Simulation summary

Task: estimate the PW91 result for PbSrSn2O6 (Fm-3m).
Answer: frequency of the lowest Γ-point optical mode (negative values denote imaginary frequencies) -184.8 cm^-1

Q: What does LDA give for WV₃SeTe₇ (Pm) ((001) biaxial strain, ε = +1%)?
A: The average DOS within approximately ±0.4 eV of the Fermi level is 0.693 states/eV per atom.

Task: estimate the LDA result for Hf₂ZrSe₆ (P3̄1m) (under 1.5 GPa).
Answer: calculated bandgap energy 0.00 eV

Q: What does PBEsol give for RbAlPBr (Cc) ((100) biaxial strain, ε = +0.5%)?
A: The a-axis lattice constant is 7.580 Å, the lattice parameter b is 12.09 Å, the cell parameter along the c axis is 5.932 Å, the ρ is 2.960 g/cm3, the average nearest-neighbor distance ⟨dNN⟩ is 2.653 Å and the minimum distance from Rb to its nearest neighbors is 3.502 Å.

Q: What does rev-vdW-DF2 give for Ge5S4Se6 (P-3m1)?
A: The cell volume per atom is 21.7 Å³/atom.

Q: What does r2SCAN+D3(BJ) give for WMoS₂Se₂ (P6̄m2)?
A: The calculated bandgap energy is 0.56 eV.
Experimentally, WMoS2Se2 (alloy, P63/mmc) has an optical gap of 1.74 eV (nanostructure, UV-Vis absorbance).

Q: What does PBE give for Ba2ZrTiO6 (P4/mmm) (+0.75% shear strain between [001] and [100])?
A: The directional harmonic mean hole mass ⟨1/mh*⟩⁻¹ is 1.211 m₀.

Q: What does PBE0@PBE give for Y₄AsO₄Cl (P2/m) ([010] axis strained by +1%, remaining dimensions unchanged)?
A: The calculated bandgap energy is 2.57 eV.

Task: estimate the PET-MAD-S 1.6 (machine-learned potential) result for Ga₂BAsSb₂ (I4̄m2).
Answer: E_f 0.41 eV per atom

Q: What does HSE03 give for BaTi₂O₅ (C2/m) ((001) biaxial strain, ε = +3%)?
A: The calculated minimum direct band gap is 3.377 eV.

Q: What does LDA give for GeSi₃C₄ (P3m1) ((0001) biaxial strain, ε = -1.5%)?
A: The total energy per atom referenced to zero strain is 9.186 meV/atom and the average in-plane stress (tensile positive) is -9.437 GPa.

Q: What does LDA give for Sn₄SSe₃ (P4/mmm) (remark: doubtful: it includes the strain energy of another functional's geometry)?
A: The E_f is -0.40 eV per atom.

Q: What does PET-OMat-S (machine-learned potential) give for Hf₃Si₃N₈ (P6̄)?
A: The bulk modulus is 154 GPa.

Q: What does r2SCAN give for GeSi₃O₈ (C2) ([010] axis strained by +1.6%, remaining dimensions unchanged)?
A: The directional harmonic mean hole mass ⟨1/mh*⟩⁻¹ is 2.398 m₀, the total energy per atom referenced to zero strain is 0.322 meV/atom and the uniaxial stress (tension positive) is 0.802 GPa.

Task: estimate the PBE result for ScGa₂Al₃N₆ (P3m1).
Answer: bulk modulus 174 GPa

Task: estimate the LDA result for Cu₃Ga (Pm3̄m) (cell parameters taken from Ni₃Ga).
Answer: calculated bandgap energy 0.00 eV